Simulation summary

When tetragonal As2In4PSb in No. 111 is calculated with r2SCAN, the bulk modulus is 54 GPa.
When NiAs-type BaO is calculated with r2SCAN (remark: without LO-TO splitting), the top optical phonon is 432 cm⁻¹. As measured, BaO (Fm-3m) has a highest zone-centre phonon of 146 cm⁻¹ (infrared TO mode).
We ran PET-OMat-S (machine-learned potential) on Sc2CrN3 in C2/m and found that its energy of formation is -1.4 eV per atom.
We ran PBEsol+SOC on tetragonal Cl2MnO2Sr2 in No. 139 (under uniaxial strain of +1.6% in the [001] direction, other dimensions fixed) and found that its density of states within about 0.2 eV of the Fermi level is 0.303 states/eV per atom, its largest spin moment on one atom is 4.078 μB and its largest orbital moment on one atom, in size is 0.008 μB.